Computed values

| compound | space group | theory | result | measured |
|---|---|---|---|---|
| CaNb2O4 | Pbcm | DFT (r2SCAN) | maximum eigenvalue of the hole effective-mass tensor 0.98 m0; splitting between the top two valence bands at the VBM 0.53 eV; smallest splitting between the lowest and next conduction bands near the conduction band minimum 0.05 eV; smallest energy separation to the next band among states near the valence band maximum 0.32 eV | - |
| potassium hexafluoroarsenate | F-43m | DFT (r2SCAN) | volume per atom 17.0 A^3/atom | KAsF6 (R-3): volume 14.17 Å³/atom (291 K, diffraction) |
| Br2NaRb | R-3m | DFT (r2SCAN) | density 3.35 g/cc; E_hull (compound itself excluded from the hull) 29 meV/atom; atomisation energy per atom 2.99 eV per atom | - |
| AsLiNi | R-3m | DFT (r2SCAN) | theoretical energy band gap 0.00 eV | - |